| Compound | Space group | Case | Functional | Cell volume per atom [Å³ per atom] | lab value |
|---|---|---|---|---|---|
| cubic PdNiSi | F-43m, #216 | - | r²SCAN | 14 | - |
| In2PSb | P-4m2 | - | LDA | 29 | - |
| B2NP | P-6m2 | - | LDA | 13 | - |
| rock-salt SnTe | Fm-3m | -1% biaxial strain in the (001) plane | MACE-MPA-0 (machine-learned potential) | 32 | unstrained SnTe (Fm-3m): volume 31.11 Å³/atom (diffraction) |
| tetragonal Sr2ZrSnO6 | P4/mmm, #123 | - | LDA | 13 | - |
| clinopyroxene CaFeSi2O6 | - | - | GGA-PBEsol | 11 | volume 11.27 Å³/atom (297 K, diffraction) |
| orthorhombic AuCuSn2 | Imm2, #44 | -1.5% uniaxial strain along [010] | optB88-vdW | 22 | - |
| rhombohedral ScBi2FeO6 | R3, #146 | - | SevenNet-l3i5 (machine-learned potential) | 13 | - |
| ilmenite LN | - | - | vdW-DF-cx | 11 | volume 11.26 Å³/atom (diffraction) |
| trigonal P4NI | P3m1, #156 | - | rev-vdW-DF2 | 20 | - |
| tetragonal HfZrB2 | P4/mmm, #123 | - | LAK | 15 | - |
| tetragonal PdPb2 | I4/mcm, #140 | - | GGA-PBEsol | 23 | volume 22.95 Å³/atom (diffraction) |
| monoclinic V6CN5 | P2/m, #10 | -1% biaxial strain in the (001) plane | GFN1-xTB (tight binding) | 8 | - |
| tetragonal ZrCuSiAs | P4/nmm, #129 | - | SevenNet-l3i5 (machine-learned potential) | 16 | - |
| orthorhombic K2Ge2Br3I3 | Pmmm, #47 | at 1.5 GPa | GGA-PBE | 36 | - |
| triclinic InGaAl2P4 | P1, #1 | - | PET-OMat-S (machine-learned potential) | 22 | - |
| antiperovskite Ca3SnO | Pm-3m | -1.5% biaxial strain in the (001) plane | MACE-MPA-0+D3(BJ) (machine-learned potential) | 22 | unstrained Ca3SnO (Pm-3m): volume 22.59 Å³/atom (diffraction) |
| orthorhombic CsMnInF6 | Imma, #74 | - | PBE+U | 19 | - |
| monoclinic IrNi2Cu2Al5 | Cm, #8 | +2% biaxial strain in the (001) plane | GGA-PBE | 14 | - |
| Mg5Zn2O7 | C2/m | +1.5% uniaxial strain along [010] | GGA-PBEsol | 10 | - |
| orthorhombic FePt2Pd | Pmmm, #47 | - | GGA-PBEsol | 14 | - |
| monoclinic SrSc2ZrO6 | P2_1/c, #14 | - | MACE-MPA-0 (machine-learned potential) | 15 | - |
| rhombohedral CsRbH2 | R-3m, #166 | - | GGA-PBEsol | 28 | - |
| MgSnO3 | R32 | - | PET-OMat-S (machine-learned potential) | 12 | - |
| trigonal Zn3S2Se | P3m1, #156 | P3m1 order with 33% unlike pairs | Stillinger-Weber (force field) | 21 | - |
| tetragonal HfZrSe4 | I-4m2, #119 | +2.25% biaxial strain in the (001) plane | GGA-PBEsol | 26 | - |
| orthorhombic Hg2SSe | Pmn2_1, #31 | - | PET-OMat-S (machine-learned potential) | 29 | - |
| FeCoNi2 | F-43m | - | GGA-PBE | 11 | - |
| nickeline (NiAs) | P63/mmc | - | r²SCAN+rVV10 | 14 | volume 14.07 Å³/atom (diffraction) |
| Co3NiSi8 | Pm-3m | - | GGA-PBEsol | 13 | - |
| Zn2STe | R3m | +1.5% uniaxial strain along [0001] | MACE-MPA-0 (machine-learned potential) | 25 | - |
| monoclinic PtCu3Al6 | Pm, #6 | - | GGA-PBEsol | 15 | - |